| Crystal | Symmetry | Case | Theory | Remark | Result | expt. |
|---|---|---|---|---|---|---|
| Sc3Zn2Ga | P-3m1 | - | DFT-HSE06 | - | minimum optical phonon frequency ω_min at the Γ point (imaginary modes negative) 106.5 cm^-1 | - |
| vanadium monoselenide | P63/mmc | [0001] axis strained uniaxially by +2% | PBEsol+DMFT | not the ground state | theoretical E_g 0.7 eV | - |
| NaCl-type cadmium sulfide | - | - | evGW@r2SCAN | - | theoretical E_g^dir 2.939 eV | CdS (P63mc): band gap = 2.4 eV (295 K) |
| SrAgBi | I41md | at 4 GPa | SCAN+rVV10 | - | average volume per atom 28 Å³/atom | SrAgBi (P63/mmc) at ambient pressure: volume = 29.10 Å³/atom (diffraction) |